[HSE06] Tl2CeP2S7 [P21/c, monoclinic]: theoretical minimum vertical gap between the valence and conduction bands = 3.30 eV
[AM05] thenardite-type silver sulfate: theoretical minimum vertical gap between the valence and conduction bands = 1.39 eV
[MS2] Ca5(BO3)3F [Cm, monoclinic]: theoretical minimum vertical gap between the valence and conduction bands = 4.60 eV
[HISS] defect chalcopyrite mercury thiogallate, on the r2SCAN structure: theoretical minimum vertical gap between the valence and conduction bands = 3.12 eV; vs observed: smallest direct gap 2.84 eV
[PBE] defect chalcopyrite mercury gallium selenide: theoretical minimum vertical gap between the valence and conduction bands = 0.91 eV; vs observed: smallest direct gap 1.95 eV (thiogallate, 300 K, optical)
[G0W0@r²SCAN] Zn2Mo3O8 [P63mc], on the r2SCAN+U structure: theoretical minimum vertical gap between the valence and conduction bands = 2.93 eV; vs observed: smallest direct gap 1.9 eV (single crystal, photoelectrochemical photocurrent spectrum)
[G0W0@PBE] BaSnS2 [P21/c, monoclinic], on the r2SCAN+rVV10 structure: theoretical minimum vertical gap between the valence and conduction bands = 2.76 eV; vs observed: band gap 2.4 eV (monoclinic)
[r²SCAN0] monoclinic Ga2S3 [Cc]: theoretical minimum vertical gap between the valence and conduction bands = 4.02 eV; vs observed: band gap 2.8 eV
[PBE0] ferroelectric lithium tantalate [R3c, rhombohedral], on the r2SCAN structure: theoretical minimum vertical gap between the valence and conduction bands = 6.21 eV; vs observed: smallest direct gap 4.9 eV (298 K)
[HSE06+D3] Ba2YGaTe5 [Cmc21]: theoretical minimum vertical gap between the valence and conduction bands = 1.00 eV; vs observed: band gap 1.08 eV (powder, diffuse reflectance)
[B3LYP] orthorhombic arsenic pentoxide: theoretical minimum vertical gap between the valence and conduction bands = 3.57 eV
[r²SCANh] Cs4Ge(P2Se6)2 [Pca21]: theoretical minimum vertical gap between the valence and conduction bands = 2.39 eV
[HSE06] crednerite (CuMnO2), on the r2SCAN+U structure: theoretical minimum vertical gap between the valence and conduction bands = 2.34 eV
[QSGW] Li2WO3(TeO3) [P21/c, monoclinic], on the r2SCAN structure: theoretical minimum vertical gap between the valence and conduction bands = 6.71 eV
[HSE06] stannite-type CZTSe, on the r2SCAN structure: theoretical minimum vertical gap between the valence and conduction bands = 0.61 eV; vs observed: Cu2ZnSnSe4 (tetragonal, I-4): band gap 1.0 eV
[HSE06] cubic copper nitride, on the r2SCAN structure: theoretical minimum vertical gap between the valence and conduction bands = 1.61 eV; vs observed: Cu3N (Pm-3m): smallest direct gap 1.77 eV (direct Tauc gap, N-rich film sputtered in N2+Ar at 3.5 Pa, surface oxidised, transmission)
[HSE06+D3] pyrite-type platinum diantimonide: theoretical minimum vertical gap between the valence and conduction bands = 0.40 eV; vs observed: smallest direct gap 0.4 eV
[RPBE] lead(II) oxide (PbO) [P4/nmm, tetragonal] (remark: it relaxed far from the starting structure): theoretical minimum vertical gap between the valence and conduction bands = 1.94 eV; vs observed: smallest direct gap 2.84 eV (300 K, optical absorption)
[PBE0] Rb2CuVS4 [Fddd, orthorhombic], on the r2SCAN+rVV10 structure: theoretical minimum vertical gap between the valence and conduction bands = 3.32 eV
[r²SCAN+D4] Ga4SnS7 [Pc, monoclinic]: theoretical minimum vertical gap between the valence and conduction bands = 3.01 eV; vs observed: band gap 3.1 eV
[HSE06 with spin-orbit coupling] Na3MoO4Cl [P4/nmm], on the r2SCAN structure: theoretical minimum vertical gap between the valence and conduction bands = 5.91 eV
[PBE+D3] monoclinic B2S3 [P21/c]: theoretical minimum vertical gap between the valence and conduction bands = 2.26 eV
[r²SCANh] strontium azide (Sr(N3)2) [Fddd, orthorhombic]: theoretical minimum vertical gap between the valence and conduction bands = 4.93 eV
[vdW-DF2] pyrochlore yttrium dititanate [Fd-3m, cubic]: theoretical minimum vertical gap between the valence and conduction bands = 2.73 eV